First-principles data

As measured, Lu2O3 (cubic, Ia-3) has a band gap of 5.8 eV. Within HSE06@PBE, A-type Lu2O3 (P-3m1) is found to have a computed E_g (direct) of 5.814 eV.

The (100) face of TiHfO4 (C2/m) (12.2 Å thick) was studied in B3LYP, where its computed E_g (direct) equals 4.062 eV.

In experiments on bulk ZnSe (F-43m), the band gap is 2.67 eV (300 K, direct). Within GGA-PBE, the (110) face of sphalerite ZnSe (7.9 Å thick) is found to have a computed E_g (direct) of 2.046 eV.

In experiments on bulk SiC (3C, F-43m), the smallest direct gap is 5.8 eV (X5v-X1c critical point transition, assigned with band calculation, reflectivity). The (110) surface of 3C-SiC (F-43m) (13.9 Å film, hydrogen-capped) was studied in HSE06@PBE, where its computed E_g (direct) equals 2.676 eV.

Al2PSb (R3m) was studied in GGA-PBEsol, where its computed E_g (direct) equals 0.362 eV.

Experimentally, bulk SiO2 (P42/mnm) has an optical gap of 8.75 eV (single crystal, 290 K, optical absorption threshold). Within RPBE+D3, the (0001) surface of α-quartz SiO2 (P3221) (5.5 Å film) is found to have a computed E_g (direct) of 3.757 eV.

ZrGeO4 (I-4m2) was studied in GGA-PBEsol, where its computed E_g (direct) equals 3.066 eV.

In the lab, bulk InN (P63mc) shows a band gap of 0.7 eV (approximate). Within HSE, the (10-10) surface of wurtzite InN (P63mc) (9.3 Å film) is found to have a computed E_g (direct) of 0.990 eV.

The (010) face of PbMgS2 (Pmmn) (17.1 Å thick) was studied in HSE06@PBE, where its computed E_g (direct) equals 2.417 eV.

When bulk WPbO4 (I41/a) is measured, the optical gap is 3.8 eV (Urbach fit of room-temperature absorption edge). The (001) face of scheelite-type WPbO4 (I4_1/a) (6.0 Å thick) was studied in PBE0@PBE, where its computed E_g (direct) equals 4.814 eV.

The (010) face of ZnCdBe2Te3Se (Cm) (4.1 Å thick) was studied in r²SCAN, where its computed E_g (direct) equals 3.112 eV.

Within HSE06@PBE, the (100) face of HfGeO4 (Cmmm) (9.9 Å thick) is found to have a computed E_g (direct) of 2.207 eV.

Within PBE0@PBE, the (100) face of matlockite-type BaFCl (P4/nmm) (6.5 Å thick) is found to have a computed E_g (direct) of 6.466 eV.

A (010) film of HfO2 (about 8 Å thick, with W for the outermost Hf) was studied in GGA-PBE, where its computed E_g (direct) equals 1.603 eV.

Experimentally, NbLiO3 (R3c) has a smallest direct gap of 3.8 eV (single crystal, optical absorption). Within AM05, ferroelectric NbLiO3 (R3c) is found to have a computed E_g (direct) of 3.516 eV.

Within HSE06@PBE, B3P2Sb (P3m1) is found to have a computed E_g (direct) of 2.220 eV.